DFT results

* ordered MoAs<sub>0.5</sub>P<sub>0.5</sub> (space group Pmn2<sub>1</sub>): PBEsol (remark: without LO-TO splitting) ω<sub>max</sub>(Γ) 398 1/cm
* ordered AlP<sub>0.2</sub>As<sub>0.8</sub> (space group R3m): PBEsol (remark: without LO-TO splitting) ω<sub>max</sub>(Γ) 434 1/cm
* Ag<sub>2</sub>CuSn (space group P2<sub>1</sub>/m): PET-MAD-S 1.6 (machine-learned potential) (remark: without LO-TO splitting) ω<sub>max</sub>(Γ) 167 1/cm
* CdHgZnTe3 (space group Imm2): PBE (remark: without LO-TO splitting) ω<sub>max</sub>(Γ) 164 1/cm
* BiSbTe<sub>3</sub> (space group P2/m): PET-OMat-S+D3(BJ) (machine-learned potential) (remark: without LO-TO splitting) ω<sub>max</sub>(Γ) 153 1/cm [expt.: BiSbTe3 (alloy, R-3m): highest zone-centre phonon = 155.5 cm⁻¹ (Raman)]
* PdNi<sub>3</sub>GeSi (space group P2<sub>1</sub>/m): MACE-MPA-0 (machine-learned potential) (remark: without LO-TO splitting) ω<sub>max</sub>(Γ) 354 1/cm
* Cd<sub>3</sub>In (space group R-3m): PBEsol (remark: doubtful: it relaxed to a cell whose proportions differ from the given one's by over 8%; without LO-TO splitting) ω<sub>max</sub>(Γ) 138 1/cm
* In<sub>2</sub>CS (space group P3m1): MACE-MPA-0 (machine-learned potential) (remark: without LO-TO splitting) ω<sub>max</sub>(Γ) 445 1/cm
* AgCuNiSn (space group F-43m): MACE-MPA-0 (machine-learned potential) (remark: without LO-TO splitting) ω<sub>max</sub>(Γ) 161 1/cm
* BeFeNiSi (space group F-43m): PBEsol (remark: without LO-TO splitting) ω<sub>max</sub>(Γ) 437 1/cm
* Cu<sub>2</sub>PdSn (space group P2<sub>1</sub>/m): MACE-MPA-0 (machine-learned potential) (remark: without LO-TO splitting) ω<sub>max</sub>(Γ) 190 1/cm
* ordered InTe<sub>0.5</sub>S<sub>0.5</sub> (space group Pmn2<sub>1</sub>): PBE (remark: without LO-TO splitting) ω<sub>max</sub>(Γ) 292 1/cm
* Sr<sub>2</sub>SnBiP<sub>2</sub> (space group P4mm): PBE (remark: without LO-TO splitting) ω<sub>max</sub>(Γ) 326 1/cm
* NbW<sub>6</sub> (space group C2/m): PET-OMat-S (machine-learned potential) (remark: without LO-TO splitting) ω<sub>max</sub>(Γ) 243 1/cm
* ordered In<sub>0.5</sub>Ga<sub>0.5</sub>Se (space group P-3m1): PBE+D3(BJ) (remark: without LO-TO splitting) ω<sub>max</sub>(Γ) 264 1/cm
* ordered Li<sub>2</sub>S<sub>0.5</sub>Se<sub>0.5</sub> (space group R-3m): PET-OMat-S (machine-learned potential) (remark: without LO-TO splitting) ω<sub>max</sub>(Γ) 397 1/cm
* PtZnSn<sub>2</sub> (space group P-3m1): PET-MAD-S 1.6 (machine-learned potential) (remark: without LO-TO splitting) ω<sub>max</sub>(Γ) 217 1/cm
* NbW2CN2 (space group P-6m2): PET-MAD-S 1.6 (machine-learned potential) (remark: without LO-TO splitting) ω<sub>max</sub>(Γ) 549 1/cm
* W6Mo (space group C2/m): PET-OMat-S (machine-learned potential) (remark: without LO-TO splitting) ω<sub>max</sub>(Γ) 231 1/cm
* ZrNb<sub>2</sub> (space group Fmmm): ADP (force field) (remark: doubtful: it relaxed to a cell whose proportions differ from the given one's by over 8%; without LO-TO splitting) ω<sub>max</sub>(Γ) 185 1/cm
* Ti2HfCN2 (space group I4/mmm): PBE (remark: without LO-TO splitting) ω<sub>max</sub>(Γ) 627 1/cm
* TaW<sub>3</sub>Mo (space group Fmm2): EAM (force field) (remark: without LO-TO splitting) ω<sub>max</sub>(Γ) 239 1/cm
* Ti<sub>4</sub>CN<sub>3</sub> (space group C2/m): PET-OMat-S (machine-learned potential) (remark: without LO-TO splitting) ω<sub>max</sub>(Γ) 671 1/cm
* AuCuSn<sub>8</sub> (space group C222): MACE-MPA-0 (machine-learned potential) (remark: without LO-TO splitting) ω<sub>max</sub>(Γ) 130 1/cm
* WGeSi (space group I4mm): rev-vdW-DF2 (remark: without LO-TO splitting) ω<sub>max</sub>(Γ) 358 1/cm
* InBP<sub>2</sub> (space group R3m): PET-OMat-S (machine-learned potential) (remark: without LO-TO splitting) ω<sub>max</sub>(Γ) 700 1/cm
* Cd2Zn2SeTe3 (space group R3m): PBE (remark: without LO-TO splitting) ω<sub>max</sub>(Γ) 184 1/cm
* Ga<sub>3</sub>PAsSb (space group Imm2): LDA (remark: without LO-TO splitting) ω<sub>max</sub>(Γ) 339 1/cm
* RuCuAl<sub>2</sub> (space group Cmme): MACE-MPA-0 (machine-learned potential) (remark: without LO-TO splitting) ω<sub>max</sub>(Γ) 462 1/cm
* ordered Cd<sub>0.5</sub>Zn<sub>0.5</sub>Se<sub>0.75</sub>Te<sub>0.25</sub> (space group Cm): PET-OMAD-S (machine-learned potential) (remark: without LO-TO splitting) ω<sub>max</sub>(Γ) 195 1/cm
* ordered Sn<sub>0.2</sub>Ge<sub>0.8</sub>Se<sub>0.4</sub>Te<sub>0.6</sub> (space group Cm): PET-OMat-S (machine-learned potential) (remark: without LO-TO splitting) ω<sub>max</sub>(Γ) 183 1/cm
* ordered Zr<sub>0.5</sub>Ti<sub>0.5</sub>GeSi (space group F222): PBE (remark: without LO-TO splitting) ω<sub>max</sub>(Γ) 371 1/cm